First-principles data

UTh3C4 (space group Cmmm, No. 65) by PBEsol => V/N 17 Å^3/atom
Ta2N3 (space group P63/mmc, No. 194) by r²SCAN => mass per unit volume 10.54 g/cm³, cohesive energy of the solid 6.80 eV/atom, density of states at the Fermi level 0.432 per eV per atom
Pd2B (space group Pnnm) by r²SCAN => V/N 13 Å^3/atom; vs observed: volume 12.47 Å³/atom (diffraction)
Zr5H4S2 (space group I4/mmm, No. 139) by r²SCAN => net magnetization 0.0 μB per atom
Cu3Ir (space group P63/mcm, No. 193) by r²SCAN => heat of formation 0.1 eV/atom
rutile magnesium fluoride by r²SCAN => modulus of elasticity in shear 55 GPa, elastic modulus (E) 141 GPa; vs observed: shear modulus 53.9 GPa, Young's modulus 138 GPa (298 K)
Cu3Be3AlSiTe8 (space group P-4) by r2SCAN+rVV10 => V/N 25 Å^3/atom
ordered Sb2Te0.5Se2.5 (space group Pmn21, No. 31), start: r²SCAN, carriers: electrons by G0W0 from r2SCAN, with spin-orbit coupling where it matters, at 300 K => conduction-band density of states mass from G₀W₀ 1.08 m_0
Er3O3SeCl (space group R-3m, No. 166) by vdW-DF-cx => V/N 17 Å^3/atom
Gd2O6Se (space group C2/c, No. 15) by r²SCAN => heat of formation -2.5 eV/atom
ordered Hf1.5Zr0.5O3 (space group Cmm2, No. 35) by LDA => B0 276 GPa
BaRb2O2 (space group P-3m1, No. 164) by r2SCAN+rVV10 => modulus of elasticity in shear 13 GPa, elastic modulus (E) 34 GPa
Nb35MnN18 (space group Cm, No. 8) by PBEsol => heat of formation -1.0 eV/atom
bismuth pyrotitanate (Bi2Ti2O7) (space group Ima2, No. 46) by r²SCAN => B0 119 GPa
Ni2Nd2S(0001) (space group R-3m, No. 166) by r²SCAN => specific surface energy 1.2 J m-2
Bi2Ca9Te6(001) (space group Cmc21, No. 36) by r2SCAN+rVV10 (remark: may be polar) => specific surface energy 0.7 J m-2
Hf6BaN9 (space group R-3, No. 148) by r²SCAN => computed band-gap energy 0.0 eV
CdAuMg (space group F-43m, No. 216) by PBEsol => modulus of elasticity in shear 8 GPa, elastic modulus (E) 24 GPa
Ni7B3 (space group P63mc) by r²SCAN => heat of formation -0.3 eV/atom
orthorhombic potassium thiocyanate by r2SCAN+rVV10 => heat of formation -0.5 eV/atom; vs observed: formation enthalpy -200.16 kJ/mol (298 K)
Sn5Se4 (space group P21/c, No. 14) by HSE06 => computed smallest direct gap 0.76 eV
TiScN2 (space group R-3m, No. 166), dilute solid solution of oxygen by r²SCAN => solution energy of O on the N site -5.04 eV, ΔH_sol(O on N site) at saturation 0.69 eV, ΔV per O-for-N substitution 0.5 Å^3
WMoCo2B2 (space group Pmn21), (120) surface by r²SCAN => r2SCAN E_ads(N2, molecular) -0.83 eV
GaZnIO6 (space group P2, No. 3) by a learned potential, on a structure that the potential relaxed and DFT didn't => volume after relaxation with a machine-learning interatomic potential instead of DFT 10.53 Å^3/atom, MLIP formation energy (MLIP-relaxed structure, no DFT relaxation) -1.205 eV/atom, MLIP energy above competing phases (MLIP-relaxed structure, no DFT relaxation) 7 meV per atom